Computed values

| compound | space group | case | method | remark | result | observed |
|---|---|---|---|---|---|---|
| ZnMgTe2 | #166 | - | PBEsol | - | mean atomic volume 24.3 Å3/atom | - |
| AgMg2Li | #225 | +0.75% uniaxial strain along [111] | r2SCAN | - | unit-cell edge length a 6.636 Å; ρ_calc 3.714 g/cm^3; mean nearest-neighbour distance 2.868 Å; shortest bond length from Mg to its first coordination sphere 2.868 Å; longest Mg–neighbour distance in the first coordination sphere 2.891 Å; average transverse strain -0.114 % | - |
| AlGa3Sb4 | #160 | - | PBE | - | unit-cell edge length a 4.403 Å; unit-cell parameter c 43.01 Å; ρ_calc 4.990 g/cm^3; mean nearest-neighbour distance 2.691 Å; shortest bond length from Al to its first coordination sphere 2.693 Å; longest Al–neighbour distance in the first coordination sphere 2.700 Å | - |
| Sn3ZrS8 | #166 | -3% uniaxial strain along [0001], other dimensions held | PET-OMat-S (machine-learned potential) | - | strain energy 5.441 meV/atom; tension-positive uniaxial stress -2.439 GPa | - |
| Ga2Te5 | #87 | - | PBE | without LO-TO splitting | ω_max(Γ) 220 1/cm | - |
| ReCrO4 | C2/m | - | PBE+U | - | unit-cell edge length a 9.418 Å; lattice constant b 5.765 Å; unit-cell parameter c 4.756 Å; conventional-cell β 92.30 deg | a = 9.348, b = 5.697, c = 4.612 Å (X-ray powder diffraction, on the paper's own axes) |
| cubic ZrSrO3 | - | - | PBE | without LO-TO splitting | ω_max(Γ) 539 1/cm | - |
| In3P2Sb | P3m1 | - | PET-OMat-S (machine-learned potential) | - | Voigt–Reuss–Hill shear modulus 24.04 GPa; Young's modulus E in the Hill approximation 61.59 GPa; second-order elastic constant C11 79.89 GPa; second-order elastic constant C12 29.77 GPa; second-order elastic constant C13 27.38 GPa; second-order elastic constant C33 93.54 GPa | - |
| Ge2Pb5C | #6 | - | SCAN | - | DOS within ~0.2 eV of E_F 0.387 states/eV per atom | - |
| Co7Ti4Ge6 | #229 | at 3 GPa | r2SCAN | - | mean atomic volume 12.7 Å3/atom | - |
| Cr2O3 | #167 | +2.25% uniaxial strain along [11-20] | HSE06 | - | theoretical band-gap energy 4.45 eV | unstrained Cr2O3 (R-3c): band gap 3.3 eV (crystalline) |
| TiSiC2 | #186 | - | GW (G0W0@PBEsol) | - | theoretical band-gap energy 1.62 eV | - |
| CuIrF8 | #44 | -0.75% uniaxial strain along [100] | PBEsol | - | net magnetization 0.20 μ_B/atom | - |
| HgCdSSe | #156 | -2% biaxial strain in the (0001) plane | optB88-vdW | without LO-TO splitting | ω_max(Γ) 247 1/cm | - |
| WHfSi4 | #12 | - | PET-MAD-S 1.6 (machine-learned potential) | - | formation energy per atom -0.29 eV/atom | - |
| ZnMgO2 | #160 | - | LDA | - | orientationally averaged electronic relative permittivity ε_r,∞ 3.857 | - |
| Fe13Si3 | #221 | - | SevenNet-0 (machine-learned potential) | - | minimum optical phonon frequency ω_min at the Γ point (imaginary modes negative) 59.28 1/cm | - |
| siderite (FeCO3) | - | - | r2SCAN | not the ground state | ρ_calc 4.013 g/cm^3; mean nearest-neighbour distance 1.459 Å; unit-cell edge length a 4.691 Å; unit-cell parameter c 15.09 Å; ⟨d⟩ from the Fe site to its 6 NNs 2.127 Å | density 3.96 g/cm³ (calcite type), a = 4.687, c = 15.383 Å (diffraction) |
| MoReS4 | P-6m2 | - | r2SCAN+rVV10 | - | DOS within ~0.2 eV of E_F 0.606 states/eV per atom | - |
| NbTiCrN3 | #156 | - | PBE | - | DOS within ~0.4 eV of E_F 0.388 states/eV per atom; spin polarization ratio near the Fermi energy -7.34 %; largest single-site spin moment (m_max) 2.613 μB | - |
| 2H delafossite InCuO2 | - | -1.6% biaxial strain in the (11-20) plane | PBE | - | out-of-plane strain ε_⊥ for the (11-20) orientation 1.682 % | - |
| Cd3Sn5O8 | #99 | - | rVV10 | - | ρ_calc 5.421 g/cm^3; mean nearest-neighbour distance 2.236 Å; unit-cell edge length a 4.021 Å; unit-cell parameter c 20.05 Å; ⟨d⟩ from the Cd site to its 2 NNs 2.297 Å | - |
| SbInSe2Te | #160 | - | PET-OMAD-S+D3(BJ) (machine-learned potential) | - | second-order elastic constant C44 18.90 GPa; Poisson's ratio (Hill) 0.349 | - |
| BaPbHf2O6 | Amm2 | - | MACE-MPA-0+D3(BJ) (machine-learned potential) | - | formation energy per atom -3.20 eV/atom | - |